## Ba2TiPbO6 [P4/mmm], at 10 GPa
DFT-PBE results
cell parameter a: 4.102 Å
lattice parameter c: 8.150 Å
ρ: 7.578 g/cm^3
mean distance to the closest neighbouring atom: 2.158 Å
shortest O–neighbor distance in the first coordination shell: 1.897 Å
maximum first-shell O–neighbour separation r_max: 2.051 Å

## SnSi₃Ge₄ [P-43m, no. 215], -2.25% (111) biaxial strain
DFT-PBEsol results
cell parameter a: 5.623 Å
ρ: 4.613 g/cm^3
mean distance to the closest neighbouring atom: 2.410 Å
shortest Ge–neighbor distance in the first coordination shell: 2.389 Å
maximum first-shell Ge–neighbour separation r_max: 2.562 Å

## MoW₄V₃Zr₂ [Cmm2, no. 35]
DFT-r2SCAN results
cell parameter a: 3.149 Å
b: 4.600 Å
lattice parameter c: 22.19 Å
ρ: 12.05 g/cm^3
mean distance to the closest neighbouring atom: 2.620 Å
shortest V–neighbor distance in the first coordination shell: 2.547 Å

## MgO [Fm-3m]
DFT-PBEsol results
cell parameter a: 4.210 Å
ρ: 3.588 g/cm^3
mean distance to the closest neighbouring atom: 2.105 Å
experiment: a = 4.211 Å (powder, 294 K, Debye-Scherrer X-ray diffraction), density 3.58 g/cm³ (Irtran 5)

## NbScBa₂O₆ [P4/mmm, no. 123], -3% (001) biaxial strain
DFT-PBEsol results
cell parameter a: 3.970 Å
lattice parameter c: 8.429 Å
ρ: 6.355 g/cm^3
mean distance to the closest neighbouring atom: 2.137 Å
shortest Ba–neighbor distance in the first coordination shell: 2.774 Å
maximum first-shell Ba–neighbour separation r_max: 3.021 Å

## GaAl5P6 [Cm]
DFT-PBEsol results
cell parameter a: 16.84 Å
b: 3.866 Å
lattice parameter c: 7.731 Å
ρ: 2.647 g/cm^3
mean distance to the closest neighbouring atom: 2.366 Å
β (conventional cell): 103.3 degrees

## CuPt-ordered GaInAs₂, -1% (0001) biaxial strain
DFT-PBEsol results
cell parameter a: 4.118 Å
lattice parameter c: 20.55 Å
ρ: 5.518 g/cm^3
mean distance to the closest neighbouring atom: 2.497 Å
shortest As–neighbor distance in the first coordination shell: 2.456 Å
maximum first-shell As–neighbour separation r_max: 2.627 Å

## ZrTiTe₄ [P2/m, no. 10]
rev-vdW-DF2 results
cell parameter a: 6.576 Å
b: 3.838 Å
lattice parameter c: 6.689 Å
ρ: 6.388 g/cm^3
mean distance to the closest neighbouring atom: 2.810 Å
β (conventional cell): 90.17 degrees
experiment: c = 6.55 Å (X-ray diffraction, on the paper's own axes)